Calculated properties

| crystal | symmetry | case | method | remark | calculated band gap [eV] | observed |
|---|---|---|---|---|---|---|
| ordered InP0.5As0.5 | P-4m2, no. 115 | - | HSE06 | - | 0.6 | - |
| Ga2TeSe | - | sheet, two layers, parallel, Te over Se | HSE06@PBE | - | 1.6 | - |
| ZnAl2S4 | - | sheet, two layers, parallel, S over Al | vdW-DF-cx | - | 0.0 | - |
| YGaSc4N6 | P2/m | 1 + 1 superlattice | LDA | doubtful: the gap is so narrow that the bands may be crossed or inverted | 0.1 | - |
| ordered AlAs0.5P0.5 | P-4m2, no. 115 | 1 + 1 superlattice | PBEsol | - | 1.1 | - |
| Ga6As4BiSb | P-4m2, no. 115 | 1 + 1 superlattice | r²SCAN+D3(BJ) | - | 0.0 | - |
| CsCl-type cesium iodide | Pm-3m, no. 221 | - | GW (G0W0@LDA) | - | 5.8 | band gap 6.1 eV (300 K, Tl-activated scintillator) |
| ordered Al0.5Ga0.5Sb | P3m1, no. 156 | 1 + 1 superlattice | HSE06 | - | 0.7 | - |
| BiSbTe3 | - | isolated sheet, two layers, turned 180°, Te over a deeper Te | PBE+D3 | - | 0.5 | - |
| MoSTe | - | sheet, two layers, turned 180°, S over a hollow | PBE+D3(BJ) | doubtful: the gap is so narrow that the bands may be crossed or inverted | 0.1 | - |
| Al2VSbO8 | P3m1, no. 156 | 2 + 2 superlattice | HSE06 | - | 4.4 | - |
| α-tungsten disilicide | - | - | LAK | - | 0.0 | WSi2 (hexagonal, P6222): band gap 0.4 eV (film, resistivity vs temperature) |
| SnS2 | - | sheet, two layers, parallel, S over Sn | HSE06 | - | 2.2 | - |
| ZrS2 | - | sheet, two layers, turned 180°, S over a deeper S | HSEsol | - | 1.8 | - |
| 3R-molybdenum diselenide | R3m, no. 160 | - | GFN1-xTB (tight binding) | doubtful: it relaxed to a cell whose proportions differ from the given one's by over 8% | 1.0 | MoSe2 (3-layer polytype, R3m): optical gap 1.51 eV (nanostructure, 2 layers, photoluminescence) |
| ordered In0.5Ga0.5P0.5Sb0.5 | P3m1, no. 156 | - | PBEsol | - | 0.0 | - |
| TiNbSi2 | Immm, no. 71 | - | PBE | - | 0.0 | - |
| ordered GeS0.25Se0.75 | Pm, no. 6 | - | HSE06@PBE | - | 1.3 | GeS0.25Se0.75 (alloy, Pnma): band gap 1.27 eV (nanostructure, diffuse reflectance) |
| YTiC4 | Pmmm, no. 47 | - | PBE | - | 0.0 | - |
| InAlAsP | Pmm2 | - | r²SCAN+D3(BJ) | - | 1.4 | - |
| CoIrNi2Cu4 | Pc, no. 7 | 2 + 2 superlattice | PBE | - | 0.0 | - |
| CoPdNi2Ge2Si2 | Pmm2, no. 25 | 2 + 2 superlattice | PBEsol | - | 0.0 | - |
| molybdenum disulphide | - | isolated sheet, two layers, parallel, S over a hollow | HSE06 | - | 1.8 | - |
| PdPtAs4 | P-1, no. 2 | 1 + 1 superlattice | PBE | doubtful: the k-points may have missed a band edge, or a crossing of bands | 0.3 | - |